Within DFT-r2SCAN, ScSb3Ga4O12 (P2, no. 3) is found to have a cell volume per atom of 13 A^3/atom.
SnHf2Se4Te2 (P3m1, no. 156) was studied in r2SCAN+rVV10, where its cell volume per atom equals 28 A^3/atom.
Within vdW-DF-C09, scheelite-type CaMoO4 (I41/a) (+0.5% biaxial strain in the (110) plane) is found to have a cell volume per atom of 13 A^3/atom. In the lab, unstrained CaMoO4 (I41/a) shows a volume of 12.99 Å³/atom (298 K, diffraction).
Within DFT-r2SCAN, ordered Cd0.5Mg0.5S0.5Te0.5 (Pmm2, no. 25) (-1.5% isotropic strain within the (100) plane) is found to have a cell volume per atom of 28 A^3/atom.
Within PET-OMAD-S (machine-learned potential), NiCo3Si8 (Pm-3m, no. 221) (+3% isotropic strain within the (110) plane) is found to have a cell volume per atom of 13 A^3/atom.
Within DFT-PBEsol, NiTiSi4 (P4/mmm, no. 123) (+1.6% isotropic strain within the (100) plane) is found to have a cell volume per atom of 15 A^3/atom.
Nb2CN (I41/amd, no. 141) was studied in DFT-r2SCAN, where its cell volume per atom equals 11 A^3/atom.
ZnTe (P42/mnm) was studied in Stillinger-Weber (force field), where its cell volume per atom equals 31 A^3/atom. As measured, ZnTe (F-43m) has a volume of 28.22 Å³/atom (diffraction).
CaGe2Al2 (P4/nmm, no. 129) was studied in r2SCAN+SOC, where its cell volume per atom equals 21 A^3/atom. In experiments on CaGe2Al2 (P-3m1), the volume is 21.68 Å³/atom (293 K, diffraction).
Within DFT-PBEsol, In3MgO (Pm-3m, no. 221) is found to have a cell volume per atom of 22 A^3/atom.
CsCl-type nickel monoaluminide (ε_[110] = +1%, uniaxial) was studied in PET-MAD-S 1.6 (machine-learned potential), where its cell volume per atom equals 12 A^3/atom. Measurements on unstrained NiAl (Pm-3m) find a volume of 11.96 Å³/atom (diffraction).
Within PET-OMat-S (machine-learned potential), SnHfO4 (P-421m, no. 113) (superlattice period 2 + 2) is found to have a cell volume per atom of 13 A^3/atom.